DFT (LDA) predicts that wurtzite tin monocarbide in P63mc has a ΔEf of 0.84 eV per atom.

DFT (PBE) predicts that InAl3O6 in Pm has a ΔEf of -2.42 eV per atom.

LAK gives CdTiP2 in R3m (remark: doubtful: it includes the strain energy of another functional's geometry) a ΔEf of -0.37 eV per atom.

DFT (LDA) gives ZrSSe in P3m1 a ΔEf of -1.58 eV per atom.

DFT (PBEsol) gives SrGeS3 in R3m a ΔEf of -0.65 eV per atom.

MS2 gives anatase hafnium dioxide (remark: doubtful: it includes the strain energy of another functional's geometry) a ΔEf of -3.68 eV per atom. Measurements on HfO2 (phase not stated) find a formation enthalpy of -1114 kJ/mol (298 K).

DFT (PBE) predicts that Fe4Co3Ni in P4/mmm has a ΔEf of -0.02 eV per atom.

rev-vdW-DF2 predicts that Ge2Sb2Se5 in P-3m1 has a ΔEf of -0.26 eV per atom.

SevenNet-l3i5 (machine-learned potential) predicts that Si2CO6 in C2 has a ΔEf of -2.12 eV per atom.

DFT (LDA) predicts that BaCaRu2O6 in P4/mmm (remark: doubtful: it includes the strain energy of another functional's geometry) has a ΔEf of -2.18 eV per atom.

DFT (LDA) gives Mg2CdGeO4 in P4mm (remark: doubtful: it includes the strain energy of another functional's geometry) a ΔEf of -1.64 eV per atom.

DFT (PBEsol) gives BaPbSn2O6 in Imm2 a ΔEf of -1.90 eV per atom.

MACE-MPA-0 (machine-learned potential) predicts that LiNbO3 in C2/c has a ΔEf of -2.61 eV per atom. As measured, LiNbO3 (R3c) has a formation enthalpy of -1338 kJ/mol.

PET-OMat-S (machine-learned potential) gives A15 triniobium aluminide a ΔEf of -0.18 eV per atom. Experiment gives Nb3Al (Pm-3n) a formation enthalpy of -77 kJ/mol, or -0.2 eV/atom (powder, 298 K, Knudsen effusion vapour pressure).

PET-OMat-S (machine-learned potential) predicts that In2SbAs in P3m1 has a ΔEf of -0.15 eV per atom.

DFT (PBE) gives PtPdSi in F-43m a ΔEf of -0.69 eV per atom.

MACE-MPA-0 (machine-learned potential) predicts that SnZn6O7 in Imm2 has a ΔEf of -1.46 eV per atom.

DFT (PBE) predicts that Nd2Pr2Cr2As5 in P-3m1 has a ΔEf of -1.05 eV per atom.

RPBE gives Cs3Rb5O4 in Cm (Cm-ordered, unlike-pair fraction 58%) (remark: doubtful: it includes the strain energy of another functional's geometry) a ΔEf of -0.76 eV per atom.

DFT (PBEsol) predicts that HfZrN2 in C2/m (C2/m atomic arrangement) has a ΔEf of -1.97 eV per atom.

DFT (PBEsol) predicts that Ru4CSi3 in R3 has a ΔEf of -0.27 eV per atom.

DFT (PBEsol) gives TaMo2B6 in P6/mmm a ΔEf of -0.46 eV per atom.

DFT (r2SCAN) predicts that TiWO5 in I4mm has a ΔEf of -2.57 eV per atom.

SevenNet-l3i5 (machine-learned potential) gives Sc2InAlO6 in R3 (R3-ordered, unlike-pair fraction 54%) a ΔEf of -2.85 eV per atom.